DFT results

When LiCo₂BS₄ (I4̄, #82) is calculated with r²SCAN, the E_form is -0.54 eV atom⁻¹.
We ran PBE on TaWB (Cmcm, #63) and found that its E_form is -0.55 eV atom⁻¹.
We ran r²SCAN on U₅Ga₃N (P6₃/mcm, #193) and found that its E_form is -0.43 eV atom⁻¹.
We ran r²SCAN on Na₅Au(CO₃)₃ (P1̄, #2) and found that its E_form is -1.65 eV atom⁻¹.
We ran r2SCAN+D3 on Al2SbAsTe6 (Pm) and found that its E_form is -0.24 eV atom⁻¹.
We ran PBEsol on ThIn (P2₁3, #198) and found that its E_form is -0.11 eV atom⁻¹.
We ran r²SCAN on Mn₂Co₃NiGe₂ (P4̄m2, #115) and found that its E_form is -0.30 eV atom⁻¹.
When K₂Li₃Mn₄O₁₀ (P1, #1) is calculated with r2SCAN+U, the E_form is -1.99 eV atom⁻¹.
We ran PBE on CsAu3Se2 (P-3m1) and found that its E_form is -0.49 eV atom⁻¹.
When CsSrH₃ (Pm3̄m, #221) is calculated with r²SCAN, the E_form is -0.48 eV atom⁻¹.
When Ba₄FeO₅ (Cmcm, #63) is calculated with PBE+U, the E_form is -2.54 eV atom⁻¹.
When AgCoCl₃ (R32, #155) is calculated with r2SCAN+rVV10, the E_form is -0.86 eV atom⁻¹.
We ran HSE06 on YAs (F4̄3m, #216) and found that its E_form is -1.21 eV atom⁻¹. In the lab, YAs (Fm-3m) shows a formation enthalpy of -324 kJ/mol (298 K, thermochemical tables).
When SbBrCl₄ (P1, #1) is calculated with r2SCAN+D4, the E_form is -0.72 eV atom⁻¹.
When Li₂C₂O₄ (P2₁/c, #14) is calculated with r²SCAN, the E_form is -1.71 eV atom⁻¹. In the lab, it shows a formation enthalpy of -1375 kJ/mol (powder, 298.15 K, solution calorimetry).
We ran r2SCAN+rVV10 on BiAs₃Te₆ (R3̄m, #166) and found that its E_form is -0.04 eV atom⁻¹.